Simulation summary

Compound, Space group, measured, Method, Result
cubic Ti₃Zn₂N, P4₁32, -, r²SCAN, "maximum magnetic moment on an individual atom 0.46 μ_B; net magnetization 0.33 T; unsigned degree of spin polarisation at EF 45 %; lowest energy among non-FM spin configurations, referenced to FM 9 meV per magnetic atom"
monazite-type PrPO₄, -, "formation enthalpy -1983 kJ/mol (powder, 298 K, oxide melt solution calorimetry)", r2SCAN+rVV10, formation energy -3.31 eV/atom
orthorhombic La₁₁Ga₂₀SbO₄₈, F222, -, HSE06, calculated minimum vertical gap between the valence and conduction bands 3.75 eV; calculated Eg^SOC 3.66 eV; D_calc 6.28 g/cm^3; ΔE vs. competing phases 18 meV per atom
monoclinic Pd₅Si₂, C2/c, -, r²SCAN, mean E_vac for a set of vacancies 1.08 eV